C2H6ClNO4S2 (P21/c): theory against experiment

Volume
- calculated, r²SCAN+rVV10: 11.09 Å³/atom
- lab: 11.69 Å³/atom (173 K, diffraction)